Simulation summary

C4H12Br6O4Ta2 (P-1) was studied in HSE06+D3, where its cell volume per atom equals 15.4 A^3/atom. Experimentally, it has a volume of 14.38 Å³/atom (100 K, diffraction).

C7H3IN4 (P21) was studied in PET-OMAD-S+D3(BJ) (machine-learned potential), where its cell volume per atom equals 12.2 A^3/atom. Measurements on it find a volume of 13.22 Å³/atom (100 K, diffraction).

Within SOGGA, RuNiPtTi (F-43m) is found to have a cell volume per atom of 13.5 A^3/atom.

AuGa₃Ag₁₂ (Fmm2) was studied in GGA-PBEsol, where its cell volume per atom equals 16.5 A^3/atom.

Within r²SCAN, TaW4Cr4 (I4/mmm) (at 12 GPa) is found to have a cell volume per atom of 13.7 A^3/atom.

Ge3Si (P21/m) (-1% biaxial strain in the (001) plane) was studied in GGA-PBEsol, where its cell volume per atom equals 21.8 A^3/atom.

Within EAM (force field), AlAg₂Ni₃ (C2/m) is found to have a cell volume per atom of 14.3 A^3/atom.

Within optB88-vdW, In2Ga2P3As (Pm) (-0.75% biaxial strain in the (001) plane) is found to have a cell volume per atom of 24.6 A^3/atom.

SnFeAgSe₄ (Imma) (+2% biaxial strain in the (001) plane) was studied in SevenNet-0 (machine-learned potential), where its cell volume per atom equals 23.4 A^3/atom.

Fr₂AsOF₅ (I4mm) was studied in DFT-LDA, where its cell volume per atom equals 19.7 A^3/atom.

Fe₅Ge (P3̄m1) was studied in GGA-PBEsol, where its cell volume per atom equals 11.3 A^3/atom.

Within PET-MAD-S 1.6 (machine-learned potential), SnK₂F₆ (Fm3̄m) is found to have a cell volume per atom of 16.5 A^3/atom.

MgCuSTe (P4/mmm) (at 4.5 GPa) was studied in HSE, where its cell volume per atom equals 18.7 A^3/atom.

Rh₂MnSi (Fm3̄m) was studied in r²SCAN, where its cell volume per atom equals 13.2 A^3/atom.

Within HSE, LiCd2InSe4 (I-42m) is found to have a cell volume per atom of 27.7 A^3/atom.

RbSbV₂O₆ (I4̄2m) (at 3 GPa) was studied in GGA-PBEsol (remark: doubtful), where its cell volume per atom equals 11.0 A^3/atom.

ordered CdS₀.₂₅Se₀.₇₅ (Pmm2) was studied in Stillinger-Weber (force field), where its cell volume per atom equals 26.9 A^3/atom.

Within GGA-PBEsol, TiMoCo4Ag2 (P-4m2) is found to have a cell volume per atom of 12.7 A^3/atom.

NbZnAgO₄ (C2) (I-4 order) was studied in r²SCAN, where its cell volume per atom equals 16.5 A^3/atom.

Within mBEEF, Al₂CuTi (P4/mmm) is found to have a cell volume per atom of 14.4 A^3/atom.

Ga₃In₂N₄Sb (R3m) was studied in GGA-PBEsol, where its cell volume per atom equals 16.0 A^3/atom.

CClP (I4mm) (at 1.5 GPa) was studied in PET-OMAD-S+D3(BJ) (machine-learned potential), where its cell volume per atom equals 24.7 A^3/atom.

Within HSE, Pb6S5Se (C2/m) (-1.6% uniaxial strain along [100]) is found to have a cell volume per atom of 26.9 A^3/atom.

Hf3Br2Cl4 (P3m1) (-1.5% biaxial strain in the (0001) plane) was studied in rev-vdW-DF2, where its cell volume per atom equals 21.6 A^3/atom.

Zn₂Sn₂TeSSe₂ (P3m1) was studied in rev-vdW-DF2, where its cell volume per atom equals 28.1 A^3/atom.

PbNiH₆ (R3̄m) (-1.2% biaxial strain in the (10-10) plane) was studied in GGA-PBEsol, where its cell volume per atom equals 8.6 A^3/atom.

Mg₆Si₂NF (Fm3̄m) (-0.8% biaxial strain in the (111) plane) was studied in HSE, where its cell volume per atom equals 15.3 A^3/atom.

Within r²SCAN, ordered Sn₀.₆Ge₀.₁Si₀.₃ (R3m) (+1.5% biaxial strain in the (0001) plane) is found to have a cell volume per atom of 29.8 A^3/atom.

Within MS-PBEl, Rh₃V (Pm3̄m) (+1.6% biaxial strain in the (001) plane) is found to have a cell volume per atom of 13.7 A^3/atom. When unstrained Rh3V (Pm-3m) is measured, the volume is 13.66 Å³/atom (diffraction).

SnCd₆Ag (P4/mmm) was studied in GGA-PBEsol, where its cell volume per atom equals 21.0 A^3/atom.

Pd₅Mo (Cmmm) was studied in MACE-MPA-0 (machine-learned potential), where its cell volume per atom equals 15.3 A^3/atom.

SrZrIrAl (F-43m) was studied in HSEsol, where its cell volume per atom equals 18.8 A^3/atom.